PBE predicts that WRu (P-6m2, hexagonal) (remark: without LO-TO splitting) has a highest Γ-point phonon frequency of 159 cm^-1. PET-OMat-S (machine-learned potential) gives Ti2Hf2VN5 (I4mm, tetragonal) (remark: without LO-TO splitting) a highest Γ-point phonon frequency of 618 cm^-1. MEAM (force field) gives MnCoFe6 (Pmm2, orthorhombic) (remark: without LO-TO splitting) a highest Γ-point phonon frequency of 273 cm^-1. PET-MAD-S 1.6 (machine-learned potential) predicts that Li3Ag2F5 (Immm, orthorhombic) (remark: without LO-TO splitting) has a highest Γ-point phonon frequency of 540 cm^-1. PBEsol predicts that ordered AlP0.6As0.4 (I-4m2, tetragonal) (-2.25% (110) biaxial strain) (remark: without LO-TO splitting) has a highest Γ-point phonon frequency of 456 cm^-1. SevenNet-l3i5 (machine-learned potential) gives RuNiAl4 (R-3m) (remark: without LO-TO splitting) a highest Γ-point phonon frequency of 269 cm^-1. PET-OMat-S (machine-learned potential) gives Au2CuSn (P-6m2, hexagonal) (remark: doubtful: it relaxed to a cell whose proportions differ from the given one's by over 8%; without LO-TO splitting) a highest Γ-point phonon frequency of 143 cm^-1. Measurements on PtS2 (P-3m1) find a highest zone-centre phonon of 343 cm⁻¹ (film, Raman). GFN1-xTB (tight binding) predicts that PtS2 (P-3m1) (+0.8% uniaxial strain along [1-100]) (remark: without LO-TO splitting) has a highest Γ-point phonon frequency of 447 cm^-1. MACE-MPA-0 (machine-learned potential) gives TaNi3GeSi3 (Pm, monoclinic) (remark: doubtful: it relaxed to a cell whose proportions differ from the given one's by over 8%; without LO-TO splitting) a highest Γ-point phonon frequency of 365 cm^-1. PET-OMat-S (machine-learned potential) predicts that CsCl-type AgLa (Pm-3m, cubic) (remark: without LO-TO splitting) has a highest Γ-point phonon frequency of 95 cm^-1. PBE gives L12 ScPd3 (Pm-3m, cubic) (remark: without LO-TO splitting) a highest Γ-point phonon frequency of 199 cm^-1. MEAM (force field) predicts that PdNi6 (Immm, orthorhombic) (remark: without LO-TO splitting) has a highest Γ-point phonon frequency of 302 cm^-1. Experiment gives unstrained Te (P3221) a highest zone-centre phonon of 141 cm⁻¹ (Raman at room temperature). PBE predicts that trigonal Te (P3_121, trigonal) (-1% (0001) biaxial strain) (remark: without LO-TO splitting) has a highest Γ-point phonon frequency of 128 cm^-1. PET-OMAD-S (machine-learned potential) predicts that ordered Al1.5Ga0.5O3 (Cm, monoclinic) ((010) in-plane biaxial strain of +4.5%, no out-of-plane cell relaxation) (remark: without LO-TO splitting) has a highest Γ-point phonon frequency of 725 cm^-1. PBEsol gives MgTi (R-3m) (on the lattice of MgHf) (remark: without LO-TO splitting) a highest Γ-point phonon frequency of 207 cm^-1. GFN1-xTB (tight binding) gives ordered AlP0.5As0.25Sb0.25 (R3m, rhombohedral) (at the lattice parameters of Ga4P2AsSb) (remark: without LO-TO splitting) a highest Γ-point phonon frequency of 391 cm^-1. LDA gives Ag2SnBr6 (Fm-3m, cubic) (remark: without LO-TO splitting) a highest Γ-point phonon frequency of 240 cm^-1. SevenNet-0+D3(BJ) (machine-learned potential) predicts that TiSiCO6 (P2, monoclinic) (remark: without LO-TO splitting) has a highest Γ-point phonon frequency of 1208 cm^-1. SevenNet-0 (machine-learned potential) predicts that CuNbO3 (R-3, rhombohedral) (remark: without LO-TO splitting) has a highest Γ-point phonon frequency of 689 cm^-1. When unstrained CuAlO2 (delafossite, R-3m) is measured, the highest zone-centre phonon is 767 cm⁻¹ (powder, Raman spectroscopy). PET-OMat-S (machine-learned potential) predicts that 2H delafossite CuAlO2 (-3.6% (0001) biaxial strain) (remark: without LO-TO splitting) has a highest Γ-point phonon frequency of 848 cm^-1. PBE gives Li6SnWS8 (P-42m, tetragonal) (remark: without LO-TO splitting) a highest Γ-point phonon frequency of 472 cm^-1. PBE+D3(BJ) gives ordered CdTe0.75Se0.25 (P-43m, cubic) (+3% (111) biaxial strain) (remark: without LO-TO splitting) a highest Γ-point phonon frequency of 160 cm^-1. PET-MAD-S 1.6 (machine-learned potential) gives β-BaCu2S2 (+2% axial strain in the [100] direction) (remark: without LO-TO splitting) a highest Γ-point phonon frequency of 288 cm^-1. In experiments on NbAs (I41md), the highest zone-centre phonon is 275 cm⁻¹ (body-centred tetragonal, non-centrosymmetric (C4v), single crystal, 300 K, Raman spectroscopy). SevenNet-0 (machine-learned potential) gives NbAs (I4_1md, tetragonal) (remark: without LO-TO splitting) a highest Γ-point phonon frequency of 217 cm^-1. PBEsol predicts that a two-dimensional structure of MoS2 (biaxial in-plane strain ε = -0.8%) (remark: without LO-TO splitting) has a highest Γ-point phonon frequency of 476 cm^-1. Measurements on Si (Fd-3m) find a highest zone-centre phonon of 520 cm⁻¹ (Raman scattering). PBE+SOC predicts that diamond cubic Si (Fd-3m) (remark: without LO-TO splitting) has a highest Γ-point phonon frequency of 511 cm^-1. SevenNet-l3i5 (machine-learned potential) gives Na2Ba6BiSbO12 (R-3, rhombohedral) (remark: without LO-TO splitting) a highest Γ-point phonon frequency of 557 cm^-1. MACE-MPA-0 (machine-learned potential) predicts that ordered Sr0.5Ca0.5PbS3 (I-42m, tetragonal) (remark: without LO-TO splitting) has a highest Γ-point phonon frequency of 499 cm^-1. PET-OMat-S (machine-learned potential) gives Pb3CdSeTe3 (Pmmm, orthorhombic) (-3.6% [010] uniaxial strain, lateral dimensions fixed) (remark: without LO-TO splitting) a highest Γ-point phonon frequency of 119 cm^-1. CHGNet 0.3.0 (machine-learned potential) gives C11b Cr2Al (I4/mmm, tetragonal) (remark: without LO-TO splitting) a highest Γ-point phonon frequency of 322 cm^-1. SevenNet-l3i5 (machine-learned potential) gives MgZn2O3 (I-4m2, tetragonal) (remark: without LO-TO splitting) a highest Γ-point phonon frequency of 566 cm^-1. Experimentally, CdS (F-43m) has a highest zone-centre phonon of 246 cm⁻¹ (film, 4.1 nm, 100 K, in situ resonant Raman). PBE gives zinc-blende CdS (remark: without LO-TO splitting) a highest Γ-point phonon frequency of 218 cm^-1.